Simulation summary

Compound	Symmetry	Case	Method	Remark	Volume per atom [Å³/atom]	lab value
MgCdZn2Te4	Pm	-	PBE+SOC	-	33.0	-
fluorite TiO2	Fm-3m	-	LDA	-	8.9	TiO2 (P42/mnm): volume 10.41 Å³/atom (diffraction)
NaBaBi	P-62m, hexagonal	+0.75% (0001) biaxial strain	SevenNet-0 (machine-learned potential)	-	38.7	unstrained NaBaBi (P-62m): volume 36.16 Å³/atom (diffraction)
K3TaNb2O9	Cm, monoclinic	-1% (100) biaxial strain	PBEsol	-	12.6	-
WMoN2	P3m1, trigonal	-	PET-OMat-S (machine-learned potential)	-	11.9	-
CoAg2Cu	P-6m2	-	PET-OMat-S (machine-learned potential)	-	14.7	-
CaPbSn2O6	Amm2, orthorhombic	pressurized to 8 GPa	PBE	-	12.9	-
PIN	Amm2, orthorhombic	-1% (100) biaxial strain	PBE	-	14.9	-
InLiO	P4/mmm, tetragonal	+1.5% (001) biaxial strain	PBE	-	14.2	-
AlSbO4	P3121	+1.5% biaxial strain in the (0001) plane	PBE	-	16.8	-
InAlPAs	Pmm2, orthorhombic	pressurized to 1 GPa	PET-OMat-S+D3(BJ) (machine-learned potential)	-	23.7	-
Sb4PI	P4mm, tetragonal	-	rev-vdW-DF2	-	30.1	-
MgCd2Se3	P2_1, monoclinic	+1% strain applied along the [010] axis	PBEsol	doubtful: it relaxed to a cell whose proportions differ from the given one's by over 8%	27.5	-
Fe4SnSi3	R3, rhombohedral	+0.5% strain applied along the [0001] axis	PBE	-	12.5	-
Hf2ZrTiO8	P-42m, tetragonal	-0.5% (001) biaxial strain	LDA	-	10.3	-
Rh2NiAgAl12	I4/mmm, tetragonal	pressurized to 6 GPa	r2SCAN	-	14.3	-